Computed values

formula & symmetry & system & functional & remark & result & measured \\
\hline
MoSi2C3 & P3m1, #156 & biaxial ε∥ = +0.5%, (0001) plane & DFT (r2SCAN) & - & DOS within ~0.4 eV of EF 0.320 states/eV per atom & - \\
ordered Hg0.5Zn0.5Te & P63mc, #186 & - & PBE0 & doubtful: differences from other cells or methods may come from unequal k-meshes, smearings or other settings & calculated direct band gap 1.326 eV & - \\
K2AuInI6 & P4/mmm, #123 & P = 6 GPa & DFT-PBE & - & calculated bandgap 0.00 eV & - \\
ordered WSe1.75Te0.25 & P3m1, #156 & biaxial ε∥ = -1.2%, (0001) plane & HSE06@PBE & - & calculated bandgap 1.13 eV & - \\
Zr2Sn2S7Se & P3m1, #156 & P = 1 GPa & r²SCAN+D3(BJ) & - & lattice parameter along the a axis 3.664 Å; c-axis lattice parameter 23.34 Å; theoretical density 4.426 g/cc; mean nearest-neighbour (NN) spacing 2.570 Å; distance from selenium to the closest atom in its first coordination shell 2.677 Å; longest Se–neighbour distance in the first coordination sphere 2.677 Å & - \\
ZrSi3O8 & Fmm2, #42 & biaxial ε∥ = -1.5%, (100) plane & rigid-ion Morse (force field) & - & ΔE vs. the undeformed cell 3.602 meV per atom; average in-plane stress (σxx + σyy)/2 (tensile > 0) -1.780 GPa & - \\
TlAlPAs & Pmm2 & - & DFT-PBE & without LO-TO splitting & top zone-centre optical mode 390 cm⁻¹ & - \\
MnFe5Ni6 & P4/mmm, #123 & biaxial ε∥ = -3%, (001) plane & DFT-PBEsol & - & εzz (z normal to the (001) plane) 2.839 % & - \\
trogtalite (cobalt diselenide) & - & - & DFT-PBEsol & - & DOS within ~0.4 eV of EF 0.721 states/eV per atom & - \\
Ca2PbSnO6 & P4/mmm, #123 & - & MACE-MPA-0 (machine-learned potential) & - & Voigt–Reuss–Hill shear modulus 66.05 GPa; Young's modulus (Voigt–Reuss–Hill average) 171.2 GPa; elastic stiffness constant C11 225.9 GPa; elastic stiffness constant C12 116.2 GPa; elastic stiffness constant C13 76.56 GPa; elastic stiffness constant C33 270.9 GPa & - \\
TiBiRu2O6 & R3, #146 & - & DFT-PBE & - & magnetization M 0.10 μB per atom & - \\
TaGeSi & I4mm, #107 & - & DFT-PBE & - & formation energy -0.27 eV per atom & - \\
FeCo2O4 spinel & - & - & DFT-PBE & - & DOS within ~0.4 eV of EF 0.513 states/eV per atom; spin polarisation in the vicinity of the Fermi level -79.86 %; maximum spin magnetic moment on a single atom 3.427 μB & - \\
Ag5AuSn2 & Pmm2 & on the lattice of Ag5CuSn2 & DFT-PBE & - & mean nearest-neighbour (NN) spacing 2.940 Å; mean bond length between the Au site and its 12 nearest neighbours 2.981 Å & - \\
K2PbBr6 & P4/mnc & - & HSE06@PBE & - & calculated bandgap 1.53 eV & - \\
gallium(III) nitride & - & - & GW (G0W0 from PBE) & - & calculated direct band gap 2.826 eV & band gap 3.44 eV (direct) \\
SnC2O6 & C222, #21 & - & DFT-PBE & - & harmonic mean of the directional hole effective masses 2.383 m_0 & - \\
TaNbCN & Pmm2, #25 & uniaxial [010] strain of +2% & DFT-PBE & - & calculated bandgap 0.00 eV & - \\
Ce2Pt2CdPb & Cm, #8 & biaxial ε∥ = +1.5%, (001) plane & DFT-PBE & - & mean atomic volume 25.2 Å³ per atom & - \\
β-quartz silicon dioxide & - & uniaxial [11-20] strain of +2% & PET-OMAD-S (machine-learned potential) & - & ΔE vs. the undeformed cell 2.054 meV per atom; applied uniaxial stress (σ > 0 for tension) 2.392 GPa & - \\
ordered RuGe0.125Si0.875 & Cm, #8 & - & DFT-PBEsol & - & theoretical density 8.322 g/cc; mean nearest-neighbour (NN) spacing 2.436 Å; lattice parameter along the a axis 12.67 Å; cell parameter along the b axis 5.891 Å; c-axis lattice parameter 5.761 Å; angle β between the conventional lattice vectors a and c 90.17 degrees & - \\
InBr & - & sheet & WC & - & calculated direct band gap 2.353 eV & - \\
CsTlF3 & Pm-3m, #221 & - & SevenNet-0 (machine-learned potential) & - & formation energy -2.19 eV per atom & - \\
ScBiFe2O6 & R3, #146 & FM & vdW-DF-cx & - & formation energy -1.95 eV per atom & - \\
HfTi2VO8 & Pm, #6 & - & r²SCAN+D3(BJ)-ATM & - & magnetization M 0.08 μB per atom & - \\
Tl2MnCoBr6 & P-3m1, #164 & +2.25% (0001) biaxial strain, out-of-plane dimension fixed & DFT-PBE & doubtful & spin polarisation in the vicinity of the Fermi level -68.52 % & - \\
rock-salt silver(I) chloride & Fm-3m, #225 & - & r²SCAN+D3(BJ) & - & calculated direct band gap 3.637 eV & smallest direct gap 5.1 eV (roughly, at an unstated temperature, from the absorption edge) \\
AuBiSn2 & P-3m1, #164 & - & DFT (r2SCAN) & doubtful: it includes the strain energy of another functional's geometry & formation energy 0.01 eV per atom & - \\
MgGaAlSe4 & I-4, #82 & - & AM05 & - & harmonic mean of the directional hole effective masses 0.579 m_0 & - \\
CeMo2CSi2 & P4/mmm & +1% biaxial strain in the (110) plane & DFT (r2SCAN) & doubtful & DOS within ~0.2 eV of EF 0.735 states/eV per atom & - \\
Hf2CoNi3Si4 & C222, #21 & - & PW91 & doubtful: the smearing may have much effect on the result & DOS within ~0.2 eV of EF 0.563 states/eV per atom; spin polarisation in the vicinity of the Fermi level 3.13 %; maximum spin magnetic moment on a single atom 0.439 μB & - \\
AuFeSe2 & R3m, #160 & - & revPBE & - & DOS within ~0.2 eV of EF 1.038 states/eV per atom; mean Fermi speed 1.987 10⁵ m/s; spin polarisation in the vicinity of the Fermi level -47.50 %; maximum spin magnetic moment on a single atom 3.209 μB & - \\